NaAuF6 (R-3): theory against experiment

Lattice constant c: calculated: DFT (r2SCAN) 6.771 Å | measured: 15.042 Å (powder XRD)
Lattice constant a: calculated: DFT (r2SCAN) 7.297 Å | measured: 5.237 Å (powder XRD)